With GGA-PBEsol, we obtain for N substituting for O in CsO (Immm) (1 in 16) an energy of substitution of 2.78 eV.
With r²SCAN, we obtain for the point defect V_Sn^× in SnCd2O4 (Fd-3m) (28-atom cell, chemical potentials of the pure elements) an E_f of 10.26 eV.
With LDA (VWN), we obtain for a two-dimensional crystal of ordered GaTe0.5Se0.5 a calculated largest eigenvalue gap in the neighborhood of the Fermi level of 1.140 eV and a calculated energy gap between occupied and unoccupied states of 1.140 eV.
With DFT-LDA, we obtain for MoWCSi (P31m) (remark: doubtful: it includes the strain energy of another functional's geometry) an enthalpy of formation of -0.12 eV/atom.
With r²SCAN, we obtain for Ge3SSeTe (010) (Cm) (t_film = 8.0 Å) (remark: doubtful: it includes the strain energy of another functional's geometry) a surface energy σ of 0.21 J m⁻².
Calculations on the point defect V_Ge^× (site 1 of 4) in Si3CGe2 (P3m1) (36-atom simulation cell) with PW91 yield a calculated energy gap between occupied and unoccupied states of 0.000 eV.
With PBE+D3(BJ), we obtain for ReMoSe4 (C2/m) a mean atomic volume of 19.5 A^3/atom.
Calculations on GaIn2P3 (11-20) (P3m1) (t_film = 8.1 Å) with PBE0@PBE yield a CBM depth below vacuum of 3.41 eV.
Calculations on ordered Sn0.25Ge0.125Si0.625 (Amm2) with r2SCAN+rVV10 (remark: doubtful: the gap is so narrow that the bands may be inverted) yield an electron band mass of 0.27 m0.
Calculations on the point defect B_P^× (next to 3 B and 1 Ga) in GaBP2 (P3m1) (36-atom cell, chemical potentials of the pure elements) with PET-OMat-S (machine-learned potential) yield an E_f of 2.50 eV.
Calculations on Ba2K5Sb3 (I4/mmm) with DFT-LDA yield a calculated VBM–CBM gap of 0.59 eV.
Calculations on ZnK4AsP (R3m) with PBEsol+D3(BJ) yield an enthalpy of formation of -0.40 eV/atom.
Calculations on Ag substituting for Sr in rock-salt SrO (Fm-3m) (12.5% Ag) with WC (remark: doubtful) yield a total magnetization of the cell of 0.168 μ_B and a max. atomic spin moment ms of 0.039 μ_B.
With GGA-PBEsol, we obtain for FeB-type TiSi (100) (Pnma) (t_film = 6.5 Å) a mean NN distance of 2.431 Å, a film thickness (nucleus to nucleus) of 4.814 Å and a minimum distance between any two atoms of 2.368 Å.
Calculations on the point defect Li_i^× in Al6N5P (P3m1) (36-atom simulation cell) with GGA-PBEsol yield an average DOS within approximately ±0.4 eV of the Fermi level of 0.140 states/eV per atom.
Calculations on the point defect C_i^× in La3Si3Sb (P-6m2) (28-atom cell, chemical potentials of the pure elements) with DFT-LDA yield an E_f of 1.34 eV.
In the lab, BN (cubic, F-43m) shows an electron affinity of -0.3 eV. With HSE06@PBE, we obtain for a two-dimensional crystal of BN (Fmm2) (2 layers thick) a CBM depth below vacuum of 1.14 eV.
With DFT-LDA, we obtain for a (111) slab of Au (roughly 12 Å in thickness, outermost Au sites occupied by Ni) an average DOS within approximately ±0.2 eV of the Fermi level of 1.630 states/eV per atom, a degree of spin polarisation around EF of -74.44 % and a max. atomic spin moment ms of 0.576 μ_B.
Calculations on a neutral Te-on-Se antisite in Bi2Te2Se (R3m) (35-atom cell) with PBE+D3(BJ) yield an average outward breathing displacement of the defect's nearest neighbours of 0.077 Å and a greatest distance moved by any host atom of 0.078 Å.
Calculations on the point defect H_i^× in Mg2AsH (P4/mmm) (32-atom simulation cell) with GGA-PBE (remark: doubtful) yield an average DOS within approximately ±0.4 eV of the Fermi level of 0.135 states/eV per atom.
With r2SCAN+rVV10, we obtain for the point defect Hf_Ti (site 3 of 3) in Al2VTi3C2 (P3m1) (1 out of 12) an energy of substitution of 0.37 eV.
Calculations on NbTaScLaO8 (I-4) with GGA-PBE yield a mean atomic volume of 12.8 A^3/atom.
Calculations on HfPdO3 (R-3) with GGA-PBE (remark: doubtful: the cell's symmetry or starting geometry may have kept it from a lower structure) yield an average DOS within approximately ±0.2 eV of the Fermi level of 1.082 states/eV per atom.
With r²SCAN, we obtain for Sc2O2Se (I4/mmm) a lattice constant a of 3.609 Å and a c of 11.33 Å.
With PBE+D2, we obtain for a two-dimensional crystal of As2O3 (Fdd2) (1-layer-thick film) a CBM depth below vacuum of 2.17 eV.
Calculations on Na4OBr2 (001) (I4/mmm) (t_film = 21.8 Å) with HSE06@PBE yield a calculated VBM–CBM gap of 3.76 eV.
With DFT-LDA, we obtain for a sheet of Pt2STe (R3m) (1 layer) an average DOS within approximately ±0.2 eV of the Fermi level of 0.545 states/eV per atom.
Experiment gives bulk HfSe2 (1T, P-3m1) a smallest direct gap of 2.02 eV (reflectivity). Calculations on a sheet of 1T-HfSe2 (P-3m1) (2 layers) with HSE06@PBE yield a calculated Eg^dir of 2.409 eV.
In experiments on CuCa2O2Cl2 (I4/mmm), the volume is 15.99 Å³/atom (diffraction). With GGA-PBE, we obtain for CuCa2O2Cl2 (I4/mmm) a mean atomic volume of 16.6 A^3/atom.
Calculations on HfTaSi (Fmmm) with GGA-PBE yield a lowest optical phonon frequency at Γ (imaginary shown as negative) of 106.8 cm-1.
With DFT-LDA, we obtain for a two-dimensional crystal of Fe2AsCl (P4mm) (1-layer-thick film) an average DOS within approximately ±0.2 eV of the Fermi level of 0.513 states/eV per atom, a degree of spin polarisation around EF of 35.86 % and a max. atomic spin moment ms of 2.309 μ_B.
With GGA-PBE, we obtain for the (100) surface of Hf5C2N3 (R-3m) (11.1 Å film) an average DOS within approximately ±0.2 eV of the Fermi level of 0.315 states/eV per atom.